Calculated properties

1. VCo7 (P-6m2): PBEsol (remark: doubtful) cell volume per atom 10 Å³/atom
2. wolframite InNbO₄, +0.5% uniaxial strain parallel to [010]: PBEsol cell volume per atom 12 Å³/atom [experiment: unstrained InNbO4 (P2/c): volume = 11.96 Å³/atom (diffraction)]
3. Ti₃TaAl₂N₂ (P3̄m1), P3̄m1 ordering, 17% unlike pairs: r²SCAN cell volume per atom 13 Å³/atom
4. TaNbC₂ (P6̄m2): PBEsol cell volume per atom 11 Å³/atom
5. SrRu2Se6 (P-31m): vdW-DF3-opt1 cell volume per atom 22 Å³/atom
6. CuInSi₂O₆ (R3): PBEsol cell volume per atom 10 Å³/atom
7. PbS (Amm2): HSE06 cell volume per atom 32 Å³/atom [experiment: PbS (Fm-3m): volume = 25.98 Å³/atom (200 K, diffraction)]
8. La2PdNiBi2 (P-6m2): PBEsol cell volume per atom 25 Å³/atom
9. Na₂PdSe₂ (Cmc2₁): r²SCAN cell volume per atom 22 Å³/atom
10. PtRhNiAl₃ (P4mm), -1.2% uniaxial strain parallel to [110]: PBEsol cell volume per atom 13 Å³/atom
11. Pb₂Sb₂S₃Po₂ (P3̄m1): rVV10 cell volume per atom 30 Å³/atom
12. MoPd₄ (I4/m): r²SCAN cell volume per atom 15 Å³/atom
13. LiYbRhSb (F4̄3m): SevenNet-0 (machine-learned potential) cell volume per atom 18 Å³/atom
14. FeCoPd₄ (P2₁/m): r²SCAN cell volume per atom 14 Å³/atom
15. ScPt₆Ag (P4/mmm), (001) plane strained biaxially by +0.8%: r²SCAN+SOC cell volume per atom 16 Å³/atom
16. W₅TiN₆ (P3m1): HSE06 cell volume per atom 12 Å³/atom
17. CsVCl₃ (P6₃/mmc), (0001) plane strained biaxially by +1%: PBEsol (remark: doubtful: the run may have ended in a false, metastable or unconverged electronic or spin state) cell volume per atom 26 Å³/atom [experiment: unstrained CsVCl3 (P63/mmc): volume = 27.28 Å³/atom (diffraction)]
18. Hf₃Ge₂ (P4/mbm), under 7.5 GPa pressure: PBEsol cell volume per atom 17 Å³/atom
19. C42H24N16S2 (P-1): r²SCAN+rVV10 cell volume per atom 11 Å³/atom
20. PbSnS3 (Cmcm): r²SCAN cell volume per atom 24 Å³/atom
21. Au₃Ni₄ (C2/m), FM ordering: PBEsol cell volume per atom 13 Å³/atom
22. Ba₂ZrO₂Se₂ (I4/mmm): HSE06 cell volume per atom 22 Å³/atom
23. kesterite-type Cu₂ZnSnS₄, (110) plane strained biaxially by +1.6%: PBEsol cell volume per atom 20 Å³/atom [experiment: unstrained Cu2ZnSnS4 (I-4): volume = 20.02 Å³/atom (293 K, diffraction)]
24. TiFeCoGe (F-43m): r²SCAN cell volume per atom 12 Å³/atom